First-principles data

Within r²SCAN, La4PtO8 (space group Cmmm) (at 1.5 GPa) is found to have an effective mass of electrons of 0.59 m_0.

PtSSe (space group R3m) (R3m order with 50% unlike pairs) was studied in GFN1-xTB (tight binding) (remark: doubtful: it includes the strain energy of another functional's geometry), where its energy relative to the R-3m ordering with 25% unlike pairs equals -15.09 meV atom⁻¹.

Within HSE06, La3Ni2S6 (space group #139) (biaxial ε∥ = +2.4%, (001) plane) is found to have an E_strain of 14.57 meV atom⁻¹ and a direction-averaged in-plane stress σip (positive for tension) of 4.268 GPa.

Within revTPSS, MgSc2Ir (space group #123) is found to have a ΔHf of -0.52 eV/atom.

BaAg2GeSe4 (space group I-42m) was studied in HSE06, where its mean atomic volume equals 27.1 Å³ per atom. Measurements on BaAg2GeSe4 (I222) find a volume of 26.44 Å³/atom (diffraction).

Within PBE0, Tl2PdS2 (space group #36) (at the lattice parameters of K2PdS2) is found to have a calculated energy gap of 1.17 eV.

Within MS-PBEl, Mg2Pd6B (space group #225) (+3% [110] uniaxial strain) is found to have a mean atomic volume of 14.6 Å³ per atom.

Within r²SCAN, Ti2Fe (space group I4/mmm) (+1.5% biaxial strain in the (110) plane) is found to have a (110) out-of-plane strain of -1.472 %.

Within SG4, CuAg6Sb2 (space group #189) (remark: doubtful) is found to have a density of states within about 0.2 eV of the Fermi energy of 0.322 states/eV per atom.

Sc2ZrO (space group #194) was studied in OFR2, where its ΔHf equals -1.53 eV/atom.

cuprous ferrite (space group #12) (biaxial ε∥ = +2.4%, (001) plane) was studied in MACE-MPA-0 (machine-learned potential) (remark: doubtful), where its E_strain equals 8.770 meV atom⁻¹ and its direction-averaged in-plane stress σip (positive for tension) equals 4.597 GPa.

Cs2Rb2AgAuP2 (space group #5) was studied in PET-OMat-S+D3(BJ) (machine-learned potential), where its mean atomic volume equals 32.2 Å³ per atom.

VRuCoAl (space group P4mm) was studied in r²SCAN, where its mean atomic volume equals 12.6 Å³ per atom.

Within HSE06, Al3B4P5As2 (space group #44) (biaxial ε∥ = +0.75%, (010) plane) is found to have a calculated energy gap of 0.72 eV.

TiFe2In (space group #123) was studied in rVV10, where its lowest zone-center optical phonon frequency (negative if imaginary) equals 115.4 cm-1.

Al7P3AsSb3 (space group #44) was studied in PET-OMAD-S (machine-learned potential), where its mean atomic volume equals 19.1 Å³ per atom.

Within N12, CdHg4Se5 (space group I-4) (-3% biaxial strain in the (001) plane) is found to have a calculated energy gap of 0.00 eV.

Within MACE-MPA-0 (machine-learned potential), TaTi3O8 (space group R-3) is found to have a bulk modulus B0 of 234 GPa.

SrNi4O8 (space group R-3m) was studied in HSE06, where its net spin moment equals 0.15 μB per atom.

Within HSE06, Mg3Cd2BeSe6 (space group #156) is found to have a ρ of 4.208 g/cc, an average nearest-neighbour interatomic distance of 2.509 Å, a cell length a of 4.162 Å, a cell length c of 20.54 Å and an average distance from the Be site to its 4 nearest neighbors of 2.415 Å.

Y2ScZn6Al6 (space group #69) was studied in PBEsol, where its density of states within about 0.4 eV of the Fermi energy equals 0.285 states/eV per atom, its shear modulus (VRH average) equals 54.55 GPa, its modulus of elasticity (Hill average) equals 136.1 GPa, its νH equals 0.247, its longitudinal wave velocity of the polycrystalline aggregate equals 5.754 km/s and its aggregate shear-wave velocity VS equals 3.333 km/s.

Within PBEsol, CuMoF6 (space group #194) is found to have a net spin moment of 0.12 μB per atom.

Within GFN1-xTB (tight binding), 15R-silicon carbide (-0.8% [1-100] uniaxial strain) is found to have a mean atomic volume of 11.2 Å³ per atom. Measurements on unstrained SiC (P3m1) find a volume of 10.35 Å³/atom (diffraction).

Within rev-vdW-DF2, Ti2SnPtS8 (space group P2/m) is found to have a calculated energy gap of 0.00 eV.